First-principles data

DFT-PBEsol run on Bi3Al3Cd3SeS2 (Cm) finished: G_VRH = 19.21 GPa, Young's modulus E in the Hill approximation = 50.74 GPa, Poisson's ratio (Voigt–Reuss–Hill average) = 0.321, aggregate compressional wave velocity V_P = 3.566 km s⁻¹, aggregate shear-wave velocity V_S = 1.832 km s⁻¹, Debye temperature from elastic wave velocities = 199.4 K
DFT-PBEsol run on Ba2CdBi2 intermetallic (Cmc2_1) finished: G_VRH = 15.12 GPa, Young's modulus E in the Hill approximation = 38.66 GPa, highest zone-center phonon frequency of the computed cell = 118.7 cm⁻¹, Poisson's ratio (Voigt–Reuss–Hill average) = 0.278, aggregate compressional wave velocity V_P = 2.660 km s⁻¹, aggregate shear-wave velocity V_S = 1.474 km s⁻¹
EAM (force field) run on ordered Zr0.5Ti1.5AgCu (I4mm) (remark: doubtful: it relaxed to a cell whose proportions differ from the given one's by over 8%) finished: G_VRH = 30.23 GPa, Young's modulus E in the Hill approximation = 82.55 GPa, highest zone-center phonon frequency of the computed cell = 259.3 cm⁻¹, ΔE_mix vs. P4mm Ti2AgCu and P4mm Zr2AgCu = -14.11 meV per atom, Poisson's ratio (Voigt–Reuss–Hill average) = 0.365, aggregate compressional wave velocity V_P = 4.473 km s⁻¹
PET-OMat-S (machine-learned potential) run on silver antimonide (Ag3Sb11) (Cm) finished: G_VRH = 9.77 GPa, Young's modulus E in the Hill approximation = 25.76 GPa, Poisson's ratio (Voigt–Reuss–Hill average) = 0.318, aggregate compressional wave velocity V_P = 2.526 km s⁻¹, aggregate shear-wave velocity V_S = 1.305 km s⁻¹, Debye temperature from elastic wave velocities = 133.8 K
DFT-PBEsol run on ordered Cd1.5Hg0.5MnTe3 (P3m1) (remark: not the ground state) finished: G_VRH = 12.88 GPa, Young's modulus E in the Hill approximation = 35.06 GPa, c11 = 64.31 GPa, c12 = 35.18 GPa, c13 = 29.08 GPa, c33 = 63.76 GPa
PET-MAD-S 1.6 (machine-learned potential) run on In5P2AsSb2 (R3m) finished: G_VRH = 24.35 GPa, Young's modulus E in the Hill approximation = 63.28 GPa, c11 = 87.62 GPa, c12 = 35.71 GPa, c13 = 31.39 GPa, c33 = 101.0 GPa
PET-OMat-S (machine-learned potential) run on mercury zinc selenide (HgZn2Se3) (C2) finished: G_VRH = 21.41 GPa, Young's modulus E in the Hill approximation = 54.80 GPa, Poisson's ratio (Voigt–Reuss–Hill average) = 0.280, aggregate compressional wave velocity V_P = 3.239 km s⁻¹, aggregate shear-wave velocity V_S = 1.790 km s⁻¹, Debye temperature from elastic wave velocities = 207.2 K
MACE-MPA-0 (machine-learned potential) run on ZrAgAu4 intermetallic (F-43m) finished: G_VRH = 34.49 GPa, Young's modulus E in the Hill approximation = 95.19 GPa, c11 = 158.2 GPa, c12 = 119.5 GPa, c44 = 50.72 GPa, Poisson's ratio (Voigt–Reuss–Hill average) = 0.380
MACE-MPA-0 (machine-learned potential) run on TaAgNiCu (I-4m2) finished: G_VRH = 50.94 GPa, Young's modulus E in the Hill approximation = 139.0 GPa, c11 = 191.9 GPa, c12 = 157.6 GPa, c13 = 151.7 GPa, c33 = 234.2 GPa
PET-OMat-S (machine-learned potential) run on zirconium niobium vanadium nitride (Zr2NbVN4) (Pmm2) finished: G_VRH = 118.8 GPa, Young's modulus E in the Hill approximation = 307.0 GPa, Poisson's ratio (Voigt–Reuss–Hill average) = 0.292, aggregate compressional wave velocity V_P = 7.498 km s⁻¹, aggregate shear-wave velocity V_S = 4.066 km s⁻¹, Debye temperature from elastic wave velocities = 606.6 K
PET-OMAD-S (machine-learned potential) run on tetragonal hafnium oxide, at 5 GPa finished: G_VRH = 93.26 GPa, Young's modulus E in the Hill approximation = 244.6 GPa, c11 = 419.7 GPa, c12 = 244.4 GPa, c13 = 81.08 GPa, c33 = 345.8 GPa [lab value: HfO2 (P21/c) at ambient pressure: shear modulus 109.2 GPa (powder, sonic resonance at room temperature); HfO2 (monoclinic, P21/c) at ambient pressure: Young's modulus 240 GPa (298 K)]
DFT-PBEsol run on VAu intermetallic (P2/m) finished: G_VRH = 73.75 GPa, Young's modulus E in the Hill approximation = 197.3 GPa, Poisson's ratio (Voigt–Reuss–Hill average) = 0.338, aggregate compressional wave velocity V_P = 4.656 km s⁻¹, aggregate shear-wave velocity V_S = 2.304 km s⁻¹, Debye temperature from elastic wave velocities = 313.5 K
PET-MAD-S 1.6 (machine-learned potential) run on ordered Sc0.5In0.25Al0.25N (R-3m) finished: G_VRH = 130.8 GPa, Young's modulus E in the Hill approximation = 325.5 GPa, c11 = 410.8 GPa, c12 = 129.2 GPa, c13 = 96.21 GPa, c33 = 443.0 GPa
PET-MAD-S 1.6 (machine-learned potential) run on MgRhAl intermetallic (P-62m) finished: G_VRH = 42.47 GPa, Young's modulus E in the Hill approximation = 112.4 GPa, c11 = 152.1 GPa, c12 = 82.82 GPa, c13 = 84.32 GPa, c33 = 145.2 GPa
DFT (LDA) run on ordered Sn0.5Ge0.25Si0.25 (R3m) finished: G_VRH = 34.23 GPa, Young's modulus E in the Hill approximation = 86.24 GPa, c11 = 110.5 GPa, c12 = 37.72 GPa, c13 = 31.61 GPa, c33 = 115.8 GPa
PET-OMat-S (machine-learned potential) run on rubidium rhodium hydride (Rb3RhH6) (Fm-3m) finished: G_VRH = 12.78 GPa, Young's modulus E in the Hill approximation = 31.88 GPa, c11 = 43.98 GPa, c12 = 9.56 GPa, c44 = 10.45 GPa, Poisson's ratio (Voigt–Reuss–Hill average) = 0.247
PET-OMAD-S (machine-learned potential) run on YRuAl intermetallic (P-62m) finished: G_VRH = 41.56 GPa, Young's modulus E in the Hill approximation = 111.0 GPa, c11 = 159.7 GPa, c12 = 75.72 GPa, c13 = 98.93 GPa, c33 = 147.4 GPa
PET-OMAD-S (machine-learned potential) run on Cd2MgSTe2 (Cm) finished: G_VRH = 13.91 GPa, Young's modulus E in the Hill approximation = 37.70 GPa, Poisson's ratio (Voigt–Reuss–Hill average) = 0.355, aggregate compressional wave velocity V_P = 3.552 km s⁻¹, aggregate shear-wave velocity V_S = 1.685 km s⁻¹, Debye temperature from elastic wave velocities = 181.0 K
MACE-MPA-0 (machine-learned potential) run on Li2LaAlO4 (I-42m) finished: G_VRH = 51.03 GPa, Young's modulus E in the Hill approximation = 132.9 GPa, c11 = 228.1 GPa, c12 = 69.93 GPa, c13 = 80.86 GPa, c33 = 124.8 GPa
DFT-PBEsol run on SrGeBr6 (Fm-3m) finished: G_VRH = 5.17 GPa, Young's modulus E in the Hill approximation = 14.30 GPa, c11 = 51.56 GPa, c12 = 4.73 GPa, c44 = 0.43 GPa
DFT-PBEsol run on silver aluminum bismuth telluride (AgAl3Bi2Te2) (P-4m2) finished: G_VRH = 19.24 GPa, Young's modulus E in the Hill approximation = 50.66 GPa, c11 = 76.47 GPa, c12 = 23.94 GPa, c13 = 37.51 GPa, c33 = 63.66 GPa
PET-OMat-S (machine-learned potential) run on Mg6AlIn (P4/mmm) finished: G_VRH = 17.59 GPa, Young's modulus E in the Hill approximation = 46.03 GPa, c11 = 57.46 GPa, c12 = 31.42 GPa, c13 = 32.15 GPa, c33 = 54.11 GPa
MACE-MPA-0 (machine-learned potential) run on scandium titanium oxide (Sc2Ti4O11) (C2/m) finished: G_VRH = 52.37 GPa, Young's modulus E in the Hill approximation = 139.9 GPa, Poisson's ratio (Voigt–Reuss–Hill average) = 0.336, aggregate compressional wave velocity V_P = 7.593 km s⁻¹, aggregate shear-wave velocity V_S = 3.775 km s⁻¹, Debye temperature from elastic wave velocities = 548.5 K
MACE-MPA-0 (machine-learned potential) run on Ir2Rh3Al5 intermetallic (P4/mmm) finished: G_VRH = 107.2 GPa, Young's modulus E in the Hill approximation = 277.3 GPa, c11 = 345.3 GPa, c12 = 163.7 GPa, c13 = 168.7 GPa, c33 = 327.8 GPa
PET-MAD-S 1.6 (machine-learned potential) run on ordered GaP0.4Sb0.6 (I-4m2) finished: G_VRH = 36.58 GPa, Young's modulus E in the Hill approximation = 90.79 GPa, c11 = 112.9 GPa, c12 = 20.79 GPa, c13 = 41.46 GPa, c33 = 92.30 GPa
SevenNet-l3i5+D3(BJ) (machine-learned potential) run on AgSnI3 (P1) (remark: doubtful: the cell is unstable against strain in DFT) finished: G_VRH = 7.32 GPa, Young's modulus E in the Hill approximation = 19.56 GPa, Poisson's ratio (Voigt–Reuss–Hill average) = 0.336, aggregate compressional wave velocity V_P = 2.273 km s⁻¹, aggregate shear-wave velocity V_S = 1.130 km s⁻¹, Debye temperature from elastic wave velocities = 115.2 K
SevenNet-l3i5+D3(BJ) (machine-learned potential) run on calcium tin nitride (CaSn2N2) (R-3m) (remark: doubtful: it relaxed to a cell whose proportions differ from the given one's by over 8%) finished: G_VRH = 21.95 GPa, Young's modulus E in the Hill approximation = 60.90 GPa, c11 = 164.2 GPa, c12 = 74.93 GPa, c13 = 58.38 GPa, c33 = 117.1 GPa
PET-OMat-S (machine-learned potential) run on CrPt2 intermetallic (Immm) (remark: not the ground state) finished: G_VRH = 87.89 GPa, Young's modulus E in the Hill approximation = 224.1 GPa, Poisson's ratio (Voigt–Reuss–Hill average) = 0.275, aggregate compressional wave velocity V_P = 4.093 km s⁻¹, aggregate shear-wave velocity V_S = 2.280 km s⁻¹, Debye temperature from elastic wave velocities = 310.2 K
PET-OMat-S+D3(BJ) (machine-learned potential) run on Lu3H3I2ClBr3 (Cm) finished: G_VRH = 18.84 GPa, Young's modulus E in the Hill approximation = 46.52 GPa, Poisson's ratio (Voigt–Reuss–Hill average) = 0.235
SevenNet-0 (machine-learned potential) run on CuPd2In3 intermetallic (P-3m1) finished: G_VRH = 9.46 GPa, Young's modulus E in the Hill approximation = 27.58 GPa, c11 = 129.6 GPa, c12 = 102.8 GPa, c13 = 93.52 GPa, c33 = 140.6 GPa
MACE-MPA-0 (machine-learned potential) run on CdZn3O4 (P-4m2) finished: G_VRH = 32.33 GPa, Young's modulus E in the Hill approximation = 88.67 GPa, c11 = 176.4 GPa, c12 = 63.82 GPa, c13 = 103.2 GPa, c33 = 139.5 GPa
PET-MAD-S 1.6 (machine-learned potential) run on AlRaO6I (P312) finished: G_VRH = 50.65 GPa, Young's modulus E in the Hill approximation = 128.7 GPa, c11 = 203.6 GPa, c12 = 78.56 GPa, c13 = 50.75 GPa, c33 = 115.9 GPa